DFT results

trigonal intermetallic MgRhBi₂ in P3̄m1 by r²SCAN -> bulk modulus 69 GPa
BiMg2VO6 in Pnma by r²SCAN -> energy of formation -2.5 eV per atom
trigonal intermetallic Rh₂Cu in P3̄m1 by r2SCAN+D4 -> density 11.47 g/cm³, energy above competing phases 53 meV/atom, states at Fermi level 0.98 per eV per atom
trigonal intermetallic NiAuBi₂ in P3̄m1 by r²SCAN -> net moment 0.0 μB per atom
monoclinic InSbTe₃ in P2/m, without spin polarization by r2SCAN+rVV10 -> energy of formation -0.3 eV per atom
tetragonal HgNa₂SiTe₄ in I4̄ by HSE06 -> calculated band gap 2.1 eV
monoclinic gold indium iodide (AuInI₄) in C2/c by r2SCAN+rVV10 -> volume 41 Å³ per atom
tetragonal barium platinum sulfide (BaPt₂S₃) in P4₁2₁2 by HSE06 -> calculated least direct gap 2.24 eV, calculated band gap with spin-orbit coupling 2.05 eV, density 7.20 g/cm³, energy above competing phases -5 meV/atom
monoclinic bismuth indium tantalum oxide (Bi₃InTa₁₂O₃₆) in Cm, (100) facet by r²SCAN -> surface energy 0.9 J/m²
breithauptite (nickel antimonide), (202̄1) facet, without spin polarization by r²SCAN -> work function 4.7 eV
1T-HfTe2 in P-3m1 by rev-vdW-DF2 -> net moment 0.0 μB per atom
monoclinic O₁₆PdSi₇ in C2 by r2SCAN0 (remark: the magnetic order is undecided) -> net moment 0.1 μB per atom
ω-tungsten diboride by PBEsol -> bulk modulus 338 GPa [experiment: bulk modulus 349 GPa (powder, ultrasonic)]
hexagonal erbium copper tin sulfide (Er₃CuSnS₇) in P6₃ by r2SCAN+rVV10 -> volume 21 Å³ per atom
tetragonal potassium cadmium arsenide (KCdAs) in P4/nmm by HSE06 -> calculated least direct gap 0.90 eV, calculated band gap with spin-orbit coupling 0.79 eV
orthorhombic barium gallium nitride (BaGaN) in Cmcm by HSE06 -> density 5.38 g/cm³, energy above competing phases 70 meV/atom
Cs3GeTe3 in C2/c by r2SCAN+rVV10 -> density 4.65 g/cm³, energy above competing phases -66 meV/atom, cohesive energy 3.00 eV/atom
triclinic GeH₂NO₃Rb₃ in P1̄ by r²SCAN -> density 3.93 g/cm³, energy above competing phases -14 meV/atom, cohesive energy 3.74 eV/atom
trigonal cesium copper oxide (CsCu₃O₂) in P3̄m1, (0001) facet by r2SCAN+rVV10 -> ionization potential 2.1 eV
orthorhombic BaCdO₆Se₂ in Pnma, (410) facet by HSE06, as a correction to r2SCAN (remark: about 0.6 eV less on a face of like energy) -> ionisation energy by HSE06 7.28 eV, electron affinity by HSE06 2.65 eV
orthorhombic SrHfO₃ (strontium hafnate) in Pnma by DD-RSH-CAM with spin-orbit coupling -> calculated band gap 7.2 eV [experiment: SrHfO3 (Pnma): band gap 6.1 eV (film, spectroscopic ellipsometry)]
Zn2SiO4 in Pbca, B on Si's site by r2SCAN, against HSE06's band edges -> defect's donor level, below the conduction-band bottom 3.98 eV
rhombohedral strontium niobium vanadium oxide (Sr₂₄Nb₁₅VO₆₄) in R3m by r²SCAN -> net moment 0.0 μB per atom
ScCo2Ga in Fm-3m by r²SCAN -> energy of formation -0.3 eV per atom